When HfZr2S3Se3 (P3m1) is calculated with MACE-MPA-0+D3(BJ) (machine-learned potential), the volume is 23.1 Å³ per atom. When ordered CuScS$_{0.5}$Te$_{1.5}$ (C2, #5) (+1.5% biaxial strain in the (100) plane) is calculated with r2SCAN, the volume is 23.8 Å³ per atom. We ran CHGNet 0.3.0 (machine-learned potential) on ZnHfO$_3$ (R3c, #161) (+0.75% uniaxial strain along [1-100]) and found that its volume is 11.8 Å³ per atom. When ZrNi$_2$Si$_2$ (I4/mmm, #139) (-0.75% biaxial strain in the (110) plane) is calculated with GAM, the volume is 12.9 Å³ per atom. Experimentally, unstrained ZrNi2Si2 (I4/mmm) has a volume of 13.61 Å³/atom (diffraction). When ordered Sr$_{1.5}$Ca$_{0.5}$Li (P4/mmm, #123) is calculated with WC, the volume is 38.7 Å³ per atom. When CaGa$_2$As$_2$O$_7$ (R32, #155) is calculated with HSE06, the volume is 15.4 Å³ per atom. We ran PBEsol on Ag$_3$AsS$_4$ (I$\bar{4}$2m, #121) and found that its volume is 21.9 Å³ per atom. In experiments on Ag3AsS4 (Pmn21), the volume is 22.33 Å³/atom (diffraction). When β-Si$_3$N$_4$ (+1% biaxial strain in the (0001) plane) is calculated with TM, the volume is 10.6 Å³ per atom. Experimentally, unstrained Si3N4 (P63/m) has a volume of 10.39 Å³/atom (200 K, diffraction). We ran MS-B86bl on AuB$_3$ (P$\bar{6}$m2, #187) and found that its volume is 9.4 Å³ per atom. We ran PBEsol on Ga$_2$SbBi (P$\bar{4}$m2, #115) and found that its volume is 30.1 Å³ per atom. We ran PBEsol on LaGaSe$_2$ (P2$_1$, #4) (+1% biaxial strain in the (001) plane) and found that its volume is 24.3 Å³ per atom. We ran r2SCAN+SOC on MoTiSiGe$_3$ (C2, #5) (-0.75% biaxial strain in the (010) plane) and found that its volume is 14.9 Å³ per atom. We ran r2SCAN on cubic Li$_3$Bi (Fm$\bar{3}$m, #225) and found that its volume is 18.7 Å³ per atom. We ran PBEsol on MgCu (Cmcm, #63) and found that its volume is 15.7 Å³ per atom. When SnSe (Fmm2, #42) (at 3 GPa) is calculated with LDA, the volume is 24.8 Å³ per atom. Measurements on SnSe (Fm-3m) at ambient pressure find a volume of 27.27 Å³/atom (diffraction). We ran r2SCAN+SOC on ordered Ba$_{0.5}$Ca$_{0.5}$ZnSn (P$\bar{3}$m1, #164) and found that its volume is 27.9 Å³ per atom. When PbGeSi (P$\bar{1}$, #2) is calculated with PBEsol, the volume is 26.8 Å³ per atom. We ran PET-OMat-S (machine-learned potential) on SrScPt$_2$Ga$_4$ (Amm2, #38) and found that its volume is 19.1 Å³ per atom. We ran PBEsol on LaYInAl (F-43m) and found that its volume is 26.1 Å³ per atom. When Ca$_4$GeTe$_5$ (I4/mmm, #139) is calculated with r2SCAN, the volume is 31.5 Å³ per atom. When TaTi2AlB (P4/mmm) is calculated with r2SCAN+SOC, the volume is 15.6 Å³ per atom. When B2 YZn (Pm$\bar{3}$m, #221) is calculated with PBEsol, the volume is 21.8 Å³ per atom. As measured, it has a volume of 22.56 Å³/atom (diffraction). We ran r2SCAN on SrAl$_2$TeSe$_3$ (Aem2, #39) and found that its volume is 28.8 Å³ per atom. We ran SG4 on TaN (P63/mmc) and found that its volume is 10.6 Å³ per atom. When it is measured, the volume is 9.89 Å³/atom (diffraction). When CsLiGeF$_6$ (P312, #149) (-1.5% biaxial strain in the (0001) plane) is calculated with SevenNet-l3i5 (machine-learned potential), the volume is 17.2 Å³ per atom. When InAlBP$_3$ (P3m1, #156) is calculated with MACE-MPA-0 (machine-learned potential), the volume is 19.7 Å³ per atom. We ran r2SCAN+rVV10 on zircon-type LuVO4 (I41/amd) (+2.4% biaxial strain in the (001) plane) and found that its volume is 13.1 Å³ per atom. As measured, unstrained LuVO4 (I41/amd) has a volume of 12.80 Å³/atom (298 K, diffraction). We ran r2SCAN+D3(BJ)-ATM on Cd$_3$BeS$_2$Se$_2$ (R3m, #160) and found that its volume is 23.8 Å³ per atom. When CdSiN$_2$ (I$\bar{4}$2d, #122) is calculated with r2SCAN+D4, the volume is 11.7 Å³ per atom. When Ta$_2$GaC (R3m, #160) is calculated with HSE06, the volume is 14.1 Å³ per atom. We ran SevenNet-l3i5 (machine-learned potential) on Ni$_3$Cu (P4/mmm, #123) and found that its volume is 11.0 Å³ per atom. We ran r2SCAN on RhNiZn2 (I4/mmm) and found that its volume is 12.5 Å³ per atom.